Calculated properties

r2SCAN run on BaBeS₂ in I-42d finished: volume = 22 Å³ per atom
r2SCAN run on La₄Mg in I4/m finished: volume = 34 Å³ per atom
r2SCAN+rVV10 run on CaWO4 in I41/a finished: volume = 13 Å³ per atom [measured: volume 13.03 Å³/atom (diffraction)]
r2SCAN run on KCrSe in P4/nmm finished: volume = 25 Å³ per atom
r2SCAN+rVV10 run on RbRuAs in P4/nmm finished: volume = 32 Å³ per atom
r2SCAN+rVV10 run on Sr₃Ag₄Te in R-3m finished: volume = 29 Å³ per atom
r2SCAN+rVV10 run on RbPt in Cmcm finished: volume = 33 Å³ per atom
r2SCANh run on InAlSiO4 in P21/c finished: volume = 15 Å³ per atom
r2SCAN+D4 run on IrPtB in P-3m1 finished: volume = 12 Å³ per atom
r2SCAN+rVV10 run on calcium bromide chloride in Pbca finished: volume = 26 Å³ per atom
r2SCAN run on CaZnPb in P63mc finished: volume = 25 Å³ per atom
r2SCAN run on HfZrTc in Cmcm finished: volume = 19 Å³ per atom
r2SCAN run on TlSe-type thallium indium diselenide finished: volume = 29 Å³ per atom [measured: volume 27.90 Å³/atom (diffraction)]
r2SCAN run on Ca₃Zn₆Ga₅ in Imm2 finished: volume = 18 Å³ per atom
r2SCAN run on TlTi₂SbS₄ in R-3m finished: volume = 22 Å³ per atom
HSE06 run on BeGeN₂ in Pm finished: volume = 9 Å³ per atom